Computed values

## Fe2Co3Cu3 [P4mm], (001) biaxial strain, ε = +1.2%
GGA-PBE results
V/N: 12 Å³/atom

## Fe4SnGe7 [Amm2], (100) biaxial strain, ε = -1%
SevenNet-l3i5 (machine-learned potential) results
V/N: 15 Å³/atom

## SnSiO4 [P2], (001) biaxial strain, ε = +2%
rigid-ion Morse (force field) results
V/N: 17 Å³/atom

## Ga2PAs [Ima2]
SevenNet-0 (machine-learned potential) results
V/N: 22 Å³/atom

## PtNiSi2 [Pmc2_1]
MACE-MPA-0 (machine-learned potential) results
V/N: 14 Å³/atom

## Ti8CN7 [Cmmm], (001) biaxial strain, ε = +1%
r²SCAN results
V/N: 10 Å³/atom

## Zr6AlSb [C2/m], -1% biaxial strain in the (001) plane
GGA-PBEsol results
V/N: 21 Å³/atom

## BaHfTi2O7 [Imma]
r2SCAN+rVV10 results
V/N: 12 Å³/atom

## CuBiPI [R3m]
GGA-PBEsol results
V/N: 25 Å³/atom

## ZrTiSi2 [P21/m]
PET-OMat-S (machine-learned potential) results
V/N: 16 Å³/atom

## B32 lithium aluminide
optB86b-vdW results
V/N: 16 Å³/atom

## 8H-ZnS [P63mc], -0.5% biaxial strain in the (10-10) plane
Stillinger-Weber (force field) results
V/N: 20 Å³/atom
experiment: unstrained ZnS (8-layer polytype, P63mc): volume 19.71 Å³/atom (diffraction)

## NbMo3S7Se [P3m1], at 2 gigapascals
GFN1-xTB (tight binding) results
V/N: 17 Å³/atom

## MgCdZn3Te5 [R3m]
PET-OMat-S (machine-learned potential) results
V/N: 32 Å³/atom

## SnGe4Pb [C2]
GGA-PBEsol results
V/N: 23 Å³/atom

## AgCu3O2 [R-3m], at 8 gigapascals
GGA-PBEsol results
V/N: 13 Å³/atom